DFT results

## Ru2Ir (space group Cmcm)
r2SCAN meta-GGA results
volume: 13.7 Å³/atom

## LiSnTe2 (space group R-3m)
r2SCAN meta-GGA results
density: 5.70 g/cm³
energy above competing phases: 23 meV/atom
cohesive energy: 2.89 eV/atom
states at Fermi level: 0.30 per eV per atom

## SbAs3Te6 (space group Cm)
r2SCAN+rVV10 results
formation energy: -0.03 eV/atom

## Be35NbO36 (space group P1)
r2SCAN meta-GGA results
largest atomic moment: 1.11 μB
magnetisation: 0.00 T
lead of parallel spins over the best other order: -1 meV per magnetic atom

## Zn2Sn2SbP3 (space group C2), interstitial Cl
the study of a defect (r2SCAN+rVV10, against HSE06's band edges) results
defect's formation energy in mid-gap, under the growth that favours it: 2.89 eV
interstitial's formation energy in mid-gap, from its element: 0.91 eV

## Cu3SnS4 (space group I-42m)
HSE06 hybrid DFT results
calculated band gap: 0.00 eV
experimental value: Cu3SnS4 (tetragonal, I-42m): optical gap = 1.47 eV (film, direct, p-type, 9.1e20 cm-3 holes, Tauc plot)

## TiO (10-11) (space group P-62m)
r2SCAN meta-GGA results
work function: 3.46 eV
experimental value: TiO (phase not stated): work function = 4.7 eV (photoemission spectroscopy)

## DyMn6Ge6 (space group P6/mmm)
r2SCAN meta-GGA results
bulk modulus: 134 GPa

## TiNbC (0001) (space group P3m1)
r2SCAN meta-GGA results
surface energy: 2.07 J/m2

## Ta3B2 (301) (space group P4/mbm)
r2SCAN meta-GGA results
work function: 4.18 eV

## NaCu3Sb2 (space group P-3m1)
r2SCAN meta-GGA results
net magnetic moment: 0.00 μB/atom

## KSn2Br5 (space group I4/mcm)
r2SCAN+rVV10 results
bulk modulus: 17 GPa

## W3Fe2Si3 (11-20) (space group P6_3/mcm)
r2SCAN meta-GGA results
surface energy: 2.21 J/m2

## Gd(SeO3)Cl (space group Pnma)
HSE06 hybrid DFT results
calculated least direct gap: 6.10 eV
calculated band gap with spin-orbit coupling: 5.87 eV

## LuWO4 (11-1) (space group P2/c)
HSE06, as a correction to r2SCAN+rVV10 results
ionisation energy by HSE06: 4.90 eV
electron affinity by HSE06 at the most stable face: 3.33 eV

## ScZrN2 (space group P6_3/mmc), neutral N vacancy
r2SCAN meta-GGA results
change of the net moment by a vacancy: 1.21 μB

## antiperovskite Sc3InN (space group Pm-3m)
r2SCAN meta-GGA results
density: 4.96 g/cm³
energy above competing phases: -113 meV/atom
cohesive energy: 5.12 eV/atom
states at Fermi level: 0.47 per eV per atom

## CuInSiTe4 (100) (space group I-4)
r2SCAN+rVV10 results
surface energy: 0.49 J/m2

## Sr5Si3 (space group I4/mcm)
r2SCAN meta-GGA results
volume: 32.3 Å³/atom
experimental value: volume = 32.17 Å³/atom (298 K, diffraction)

## Rb2TiSi3O9 (space group P63/m)
r2SCAN meta-GGA results
formation energy: -2.97 eV/atom

## Cs2InCl5 (space group Pnma), (001) surface, slab: large
the study of adsorption in HSE06+D4 (starting from r2SCAN+rVV10's structures) results
adsorption energy of CO by HSE06+D4: -0.18 eV

## Sb3AsTe6 (space group P2_1/m)
HSE06 hybrid DFT results
calculated least direct gap: 0.47 eV
calculated band gap with spin-orbit coupling: 0.28 eV

## V5Mn6Ga (space group Immm), j: 1.0, double counting: fixed, kelvin: 600
r2SCAN+DMFT at 600 K with J = 1 eV and a fixed double counting, paramagnetic results
paramagnet's gap by DMFT: 0.0 eV

## Ta4BeAl (space group P4/mcc)
r2SCAN+rVV10 results
shear modulus: 123 GPa
Young's modulus: 306 GPa